Simulation summary

crystal, symmetry, case, theory, theoretical band gap [eV], experiment
Li3As, P6_3/mmc, +3% uniaxial strain along [0001], PBE, 0.6, -
SrAlSiH, P3m1, -2.25% biaxial strain in the (0001) plane, GW (G0W0@PBE), 1.1, "unstrained SrAlSiH (P3m1): band gap 0.63 eV (powder, optical absorption)"
w-BN, -, at 3 GPa, PBE0, 7.3, "BN (hexagonal, P63/mmc) at ambient pressure: band gap 6.4 eV (approximate)"
AgCuAl2, Pmm2, -, PBE, 0.0, -
ScInAlN3, P3m1, "+3% uniaxial strain along [0001], other dimensions held", HSE03, 2.5, -
ordered Cd0.5Zn0.5Se, P-4m2, -3% uniaxial strain along [001], PBE+D3, 0.8, "unstrained Cd0.5Zn0.5Se (alloy, F-43m): band gap 2.1 eV (experimental value quoted from Adachi's 2009 compilation)"
cubic BAs, F-43m, at 12 GPa, WC, 1.0, "BAs (zincblende, F-43m) at ambient pressure: band gap 1.82 eV"
Ca3Ga3SnGe2H3, R3, -, HSE06@PBE, 0.9, -
ScRh3, Pm-3m, -, LDA, 0.0, -
rhombohedral LaAlO3, R-3c, at 9 GPa, LDA, 3.7, "LaAlO3 (perovskite, R-3c) at ambient pressure: band gap 5.6 eV"
β-GaN, -, -, HSE06, 3.1, band gap 3.3 eV (cubic)
ZrSc3N4, Pm-3m, -, MS2, 0.0, -
B3 BeTe, -, at 2 GPa, HSE06, 2.5, BeTe (F-43m) at ambient pressure: band gap 2.8 eV (indirect)
GaInBP3, P3m1, -, WC, 0.2, -
RhO2, P42/mnm, -, PBE+SOC, 0.0, -
rock salt RbF, Fm-3m, at 3 GPa, HSE06@PBE, 8.1, "RbF (rocksalt, Fm-3m) at ambient pressure: band gap 10.5 eV (80 K, direct, Γ15(3/2)-Γ1 interband threshold, optical absorption)"